First-principles data

Measurements on Fe0.5Co0.5 (alloy) find an ordered moment of 2.9 μB (for Fe, neutron diffraction).
Q: What does LDA give for CoFe (space group R-3m)?
A: The density of states N(E) averaged over approximately E_F ± 0.2 eV is 1.554 states/eV per atom, the average Fermi velocity is 3.447 10⁵ m/s and the maximum site-projected spin moment is 0.000 μB.

Q: What does r²SCAN give for TiNb₃Li₄ (space group #229) (remark: without LO-TO splitting)?
A: The ω_max(Γ) is 478 cm^-1.

Experiment gives unstrained GaN (zincblende, F-43m) a band gap of 3.3 eV (0 K).
Task: estimate the HSE06@PBE result for zinc blende gallium mononitride (space group #216) (biaxially strained by -2.4% in the (001) plane).
Answer: calculated energy band gap 3.1 eV

Task: estimate the PBEsol result for Ga₂NP (space group #160) (uniaxial [0001] strain of -2.4%, laterally clamped).
Answer: density of states N(E) averaged over approximately E_F ± 0.2 eV 0.066 states/eV per atom, total energy per atom referenced to zero strain 7.327 meV/atom and uniaxial stress σ (positive in tension) -6.351 GPa

Q: What does TPSS give for CoPtSi4 (space group I41/amd)?
A: The calculated energy band gap is 0.0 eV.

In the lab, WO3 (P4/ncc) at ambient pressure shows a volume of 13.74 Å³/atom (diffraction).
Q: What does PBEsol give for tungstia (space group #130) (under 8 GPa)?
A: The average volume per atom is 12 Å3/atom.

Q: What does PET-OMat-S+D3(BJ) (machine-learned potential) give for Mg₃SSeTe (space group #156)?
A: The bulk elastic modulus is 46 GPa.

Task: estimate the PBEsol result for ordered W₀.₅Mo₀.₅ (space group #25) (uniaxially strained by +1.2% along [010]).
Answer: lattice parameter a 4.422 angstrom, b-axis lattice constant 4.499 angstrom, c 6.266 angstrom, theoretical density 14.91 g/cm³, average nearest-neighbour interatomic distance 2.708 angstrom and d_min(W–first shell) 2.707 angstrom

Experiment gives unstrained LiNbO3 (R3c) a smallest direct gap of 3.8 eV (single crystal, optical absorption).
Q: What does HSE06@PBE give for ilmenite lithium metaniobate ((0001) plane strained biaxially by +2.4%, remaining dimensions unchanged)?
A: The calculated smallest valence-to-conduction band gap at the same k-point is 5.861 eV.

Task: estimate the LDA result for ordered Bi₂S₁.₅Te₁.₅ (space group #8).
Answer: m_h* (harmonic average over directions) 0.341 mₑ

Task: estimate the PBEsol result for TaW₃Si₈ (space group #139) (uniaxial [001] strain of +3%, laterally clamped).
Answer: density of states N(E) averaged over approximately E_F ± 0.4 eV 0.247 states/eV per atom

Task: estimate the PBE result for Mo₂Mn₂Ni₄P₃ (space group #59).
Answer: average volume per atom 12 Å3/atom